Calculated properties

LDA predicts that CaTiSiO5 (C2/c) (+4.5% biaxial strain in the (100) plane) has an average volume per atom of 12 Å^3/atom. As measured, unstrained CaTiSiO5 (C2/c) has a volume of 11.43 Å³/atom (diffraction).
GGA-PBEsol predicts that Pt3PdSi4 (Pm, monoclinic) (+2.4% biaxial strain parallel to (100)) has a distance from palladium to the furthest atom in its first coordination sphere of 2.962 Å and a strain perpendicular to the (100) plane of -2.120 %.
LDA predicts that a 2D sheet of SbNbC2 (+1.2% in-plane uniaxial strain perpendicular to the shortest lattice vector) has a computed Eg of 0.8 eV.
r²SCAN predicts that Ti2SiGe (Pmmm) (remark: doubtful) has a D(EF) of 0.496 states/eV per atom.